Computed values

[DFT-r2SCAN] Ti4N5 [I4/m]: mean atomic volume = 10.2 Å^3/atom
[SevenNet-l3i5 (machine-learned potential)] W3V [Cmmm]: B0 = 313 GPa
[DFT-r2SCAN] Sr4PtPd [P-1]: mean atomic volume = 39.5 Å^3/atom
[DFT-r2SCAN] Lu3Sb2S [P-3m1]: mean atomic volume = 25.0 Å^3/atom
[r2SCAN+SOC] FeIr7 [Fm-3m] (remark: not the ground state): total magnetic moment per atom = 0.55 μB/atom
[DFT-PBEsol] W5Mo [P-3m1]: ρ0 × λ (∥ c) = 7.464 10⁻¹⁶ Ω m²
[DFT (LDA)] TaWS3Se [P3m1]: mean atomic volume = 18.4 Å^3/atom
[DFT-PBEsol] LiMgN3O6 [R3m]: E_form = -0.96 eV per atom
[HSE12] PbHg2TeSSe [P2_1]: theoretical electronic band gap = 2.01 eV
[DFT-r2SCAN] Sn2AsS [R-3m]: average DOS within approximately ±0.2 eV of the Fermi level = 0.474 states/eV per atom, average band velocity magnitude at EF = 7.006 10⁵ m/s
[DFT-HSE06] Sr2HfTe4 [Pbam]: theoretical minimum vertical band gap = 1.068 eV
[DFT-PBEsol] PdPtAgGa [I4/mmm], ε_biax = +2% in the (001) plane: average DOS within approximately ±0.2 eV of the Fermi level = 0.299 states/eV per atom, strain energy = 5.937 meV/atom, half-trace of the in-plane stress tensor (compression negative) = 2.852 GPa
[DFT-r2SCAN] Hf3Zr [P-6m2]: mean atomic volume = 22.6 Å^3/atom
[PET-MAD-S 1.6 (machine-learned potential)] zinc silicon nitride [P3m1], at 6 gigapascals: mean atomic volume = 10.1 Å^3/atom
[AM05] Cd4HgSe2Te3 [Imm2]: mean atomic volume = 32.8 Å^3/atom
[SevenNet-0 (machine-learned potential)] Ba3HfTi2O9 [P-3m1]: B0 = 161 GPa
[AM05] In3GaP2Sb2 [R3m], ε_biax = +3.6% in the (0001) plane: average DOS within approximately ±0.2 eV of the Fermi level = 0.047 states/eV per atom
[HISS] Ti3Zn2Ga [P4/mmm], ε_biax = +0.75% in the (001) plane: theoretical electronic band gap = 0.00 eV
[RPA@r2SCAN] BaAsH [R3m]: E_form = -0.85 eV per atom
[DFT-r2SCAN] L12 Pt3Pb [Pm-3m] (remark: without LO-TO splitting): highest Γ-point phonon frequency = 150 cm⁻¹
[DFT-PBEsol] InGaP2 [P3m1] (remark: without LO-TO splitting): highest Γ-point phonon frequency = 352 cm⁻¹ [lab value: InGaP2 (alloy, F-43m): highest zone-centre phonon 372 cm⁻¹ (infrared transmission)]
[vdW-DF2] BaCdCu [P-6m2]: lowest zone-center optical phonon frequency (negative if imaginary) = 60.25 cm⁻¹
[DFT-PBEsol] Ta3Mo2Co [P4/mmm]: E_form = -0.16 eV per atom
[DFT-r2SCAN] Sn4Se5 [I4/m]: B0 = 44 GPa